Simulation summary

| Crystal | Space group | Case | Theory | Remark | Result | expt. |
|---|---|---|---|---|---|---|
| tetragonal AgAu$_2$InSb$_2$ | #115 | - | r2SCAN-L | - | average DOS within approximately ±0.2 eV of the Fermi level 0.366 states/eV per atom | - |
| trigonal CsLaMo$_2$O$_8$ | #164 | - | BEEF-vdW | without LO-TO splitting | maximum zone-center phonon frequency (no LO-TO splitting) 911 cm⁻¹ | - |
| Hf4ZnAlC2 | P-6m2 | - | revTPSS | - | average DOS within approximately ±0.2 eV of the Fermi level 0.549 states/eV per atom | - |
| HgZnSeTe | Cc | - | PBEsol | - | G$_{VRH}$ 19.27 GPa; VRH Young's modulus 51.34 GPa; Hill-averaged Poisson ratio 0.332; longitudinal sound velocity v$_l$ (polycrystalline) 3.309 km s⁻¹; transverse elastic wave velocity in the polycrystal 1.659 km s⁻¹; θ$_D$ from the mean sound velocity 182.4 K | - |
| 3R-zinc thioindate | - | - | SevenNet-l3i5+D3(BJ) (machine-learned potential) | - | atomic volume 22.9 Å³/atom | volume 22.65 Å³/atom (diffraction) |
| trigonal TiVN | #156 | - | PBEsol | - | lowest zone-center optical phonon frequency (negative if imaginary) 209.6 cm⁻¹ | - |
| rhombohedral ordered In$_{0.6}$Ga$_{0.4}$As$_{0.8}$Sb$_{0.2}$ | #160 | - | r2SCAN | without LO-TO splitting | maximum zone-center phonon frequency (no LO-TO splitting) 255 cm⁻¹ | - |
| tetragonal Ni$_4$CuAl$_3$ | #123 | - | r2SCAN | - | a 2.845 Å; unit cell dimension c 11.37 Å; density 6.844 g cm⁻³; avg. NN distance r$_{NN}$ 2.454 Å | - |
| rhombohedral Ti$_2$AuC | #166 | - | r2SCAN | - | ρ$_{ph}$(300 K) in the ab plane 30.03 micro-ohm cm; phonon-limited electrical resistivity ρ$_c$ at 300 K 67.55 micro-ohm cm; electron-phonon coupling constant λ 0.452; mean free path of electrons at 300 K 4.084 nm | - |
| LaYInAl | F-43m | - | HSE06 | - | atomic volume 27.1 Å³/atom | - |
| Au4Pb4Bi3Sb | P-43m | - | PBEsol | doubtful | average DOS within approximately ±0.4 eV of the Fermi level 0.358 states/eV per atom | - |
| tetragonal TaTiSi$_2$As$_2$ | #99 | - | PBEsol | - | ρ$_{0λ}$ within the basal plane 15.74 10⁻¹⁶ Ω m²; ρ$_0$ × λ (∥ c) 51.52 10⁻¹⁶ Ω m²; Hill-averaged Poisson ratio 0.214; longitudinal sound velocity v$_l$ (polycrystalline) 6.238 km s⁻¹; transverse elastic wave velocity in the polycrystal 3.763 km s⁻¹; θ$_D$ from the mean sound velocity 496.3 K | - |
| ScAgSnS3 | Cmc21 | - | SevenNet-0+D3(BJ) (machine-learned potential) | doubtful | atomic volume 21.3 Å³/atom | - |
| orthorhombic MgZn$_2$Se$_3$ | #44 | - | AM05 | - | atomic volume 23.9 Å³/atom | - |
| Al2PAs | R-3m | - | HSE06 | - | formation energy from the elements -0.33 eV atom⁻¹ | - |
| CsKRbIrH6 | F-43m | - | r2SCAN | - | lowest zone-center optical phonon frequency (negative if imaginary) 78.82 cm⁻¹; average high-frequency dielectric constant 3.275; mean long-wavelength refractive index 1.810; birefringence (n$_e$ − n$_o$) 0.000 | - |
| tetragonal ordered BaZr$_{0.5}$Ti$_{0.5}$N$_2$ | #99 | under biaxial strain of +2.4% in the (001) plane | DD-RSH-CAM | - | calculated bandgap energy 2.36 eV | - |
| monoclinic AuTlBr$_4$ | #12 | - | r2SCAN+rVV10 | - | calculated bandgap energy 0.93 eV | - |
| orthorhombic MoIr$_5$ | #65 | lattice fixed to that of CrIr$_5$ | MACE-MPA-0 (machine-learned potential) | without LO-TO splitting | maximum zone-center phonon frequency (no LO-TO splitting) 209 cm⁻¹ | - |
| tetragonal ZrIr$_2$Zn | #123 | - | BLYP | - | average DOS within approximately ±0.2 eV of the Fermi level 0.252 states/eV per atom; mean Fermi velocity ⟨v$_F$⟩ 5.588 10⁵ m/s | - |
| monoclinic Mg$_2$ZnHg$_3$Se$_3$Te$_3$ | #8 | - | HSE06 | - | calculated bandgap energy 0.84 eV | - |
| trigonal WTiSi$_2$C$_4$ | #156 | - | RPA@r2SCAN | - | formation energy from the elements 0.04 eV atom⁻¹ | - |
| B5N4P | I-4 | - | PBEsol | - | lowest zone-center optical phonon frequency (negative if imaginary) 496.1 cm⁻¹; average high-frequency dielectric constant 5.835; directionally averaged lattice thermal conductivity κ$_L$ at 300 K 207.3 W/(m·K); lattice contribution to the thermal conductivity normal to the c axis at 300 K 203.8 W/(m·K); c-axis κ$_{lat}$ at 300 K 214.2 W/(m·K); directionally averaged lattice thermal conductivity at 300 K without isotope scattering 238.3 W/(m·K) | - |
| tetragonal Ga$_2$PN | #123 | - | RPA@r2SCAN | doubtful: the cell and its end members may not have kept one structure | formation energy referenced to the Fm$\bar{3}$m phases of GaN and GaP 437.5 meV per atom | - |
| SrAl2GaGe | Imm2 | - | PET-MAD-S 1.6 (machine-learned potential) | - | atomic volume 21.8 Å³/atom | - |
| Be3P2 | P63/mmc | - | r2SCAN | - | lowest zone-center optical phonon frequency (negative if imaginary) -270.9 cm⁻¹; average high-frequency dielectric constant 9.309; mean long-wavelength refractive index 3.051; birefringence (n$_e$ − n$_o$) 0.274 | - |
| cubic MgZrIrAl | #216 | lattice fixed to that of MgZrIrIn | CAM-B3LYP | - | calculated bandgap energy 3.48 eV | - |
| orthorhombic Ni$_5$Tl | #65 | - | PBEsol | - | average DOS within approximately ±0.2 eV of the Fermi level 1.452 states/eV per atom; spin polarization near the Fermi level -52.06 %; G$_{VRH}$ 65.81 GPa; VRH Young's modulus 176.6 GPa; highest spin moment of any atom 0.335 Bohr magnetons; Hill-averaged Poisson ratio 0.342 | - |
| trigonal MgLaCuP$_2$ | #156 | - | PBEsol | - | atomic volume 20.0 Å³/atom | - |
| Ag8Al | I4/mmm | +3% biaxial strain in the (110) plane, other dimensions held | SevenNet-l3i5 (machine-learned potential) | - | E(ε) − E(0) 17.33 meV per atom; average in-plane normal stress (+ tensile, − compressive) 4.816 GPa | - |
| tetragonal BaPtSn$_3$ | #107 | - | r2SCAN | - | electron-phonon resistivity at 300 K 21.5 micro-ohm cm | - |
| Cd2Sn2AsBiSb2 | C2 | - | optPBE-vdW | - | atomic volume 35.6 Å³/atom | - |